First-principles data

With PET-OMat-S (machine-learned potential), we obtain for AlGaN₂ (R3m) a volume per atom of 11 Å³/atom.
Calculations on Ca₂LiNTe (P4/mmm) with GGA-PBEsol yield a volume per atom of 20 Å³/atom.
Calculations on Nb₅TaN₃ (Cm) with vdW-DF3-opt2 yield a volume per atom of 13 Å³/atom.
With PET-OMat-S (machine-learned potential), we obtain for Li2CuAs (F-43m) a volume per atom of 13 Å³/atom.
With GGA-PBEsol, we obtain for SeO3 (P6322) a volume per atom of 9 Å³/atom. As measured, SeO3 (P-421c) has a volume of 15.32 Å³/atom (diffraction).
Calculations on AlGa₂InSb₄ (Pmm2) with GGA-PBEsol yield a volume per atom of 30 Å³/atom.
With GFN1-xTB (tight binding), we obtain for TiZrSe₆ (Pm) a volume per atom of 20 Å³/atom.
Calculations on BiAgOSe (P4/nmm) (biaxially strained by -1.5% in the (110) plane) with DFT-LDA yield a volume per atom of 18 Å³/atom.
Calculations on Ag₂Au₃ (C2/m) (biaxially strained by +1.2% in the (001) plane) with GGA-PBEsol yield a volume per atom of 17 Å³/atom.
With MACE-MPA-0 (machine-learned potential), we obtain for HfSrO₃ (Cmcm) (biaxially strained by -1.5% in the (010) plane) a volume per atom of 14 Å³/atom.
Calculations on LaAl (P21/m) with MACE-MPA-0 (machine-learned potential) yield a volume per atom of 30 Å³/atom.
Calculations on AlAgPtPd (I4/mmm) with r2SCAN meta-GGA yield a volume per atom of 15 Å³/atom.
With r2SCAN+D3(BJ), we obtain for Pt₂Zr₂S₂Te₃Se₃ (Cm) a volume per atom of 24 Å³/atom.
With r2SCAN+rVV10, we obtain for Ge₂Sb₂S₂Te₃ (R3m) a volume per atom of 27 Å³/atom.
Calculations on ScPdGa (Cmcm) with r2SCAN meta-GGA yield a volume per atom of 17 Å³/atom.
Calculations on ZnHg₃PbS₅ (R3m) with MS1 yield a volume per atom of 26 Å³/atom.
Calculations on TaPbP (P4/nmm) with WC yield a volume per atom of 20 Å³/atom.
With DFT-LDA, we obtain for Pb3SnS4 (Amm2) (+1.6% biaxial strain in the (001) plane) a volume per atom of 25 Å³/atom.
Calculations on Al₅Nb (Cm) with GAM yield a volume per atom of 16 Å³/atom.
Calculations on Al₇CuCa₂ (P4mm) with PET-OMAD-S (machine-learned potential) yield a volume per atom of 20 Å³/atom.
With r2SCAN meta-GGA, we obtain for CaAg2Ga (R-3m) a volume per atom of 22 Å³/atom.
Calculations on ZnCuMg₄ (I422) with HISS yield a volume per atom of 19 Å³/atom.
Calculations on RbLiZrF6 (P312) with GGA-PBEsol yield a volume per atom of 17 Å³/atom.
With SOGGA, we obtain for ThCr2Si2-type Co₂SrSi₂ a volume per atom of 16 Å³/atom.